C5H5NO4S (P212121): calculated and measured properties

Volume: calculated: r2SCAN+rVV10 9.42 Å³/atom | experiment: 9.94 Å³/atom (293 K, diffraction)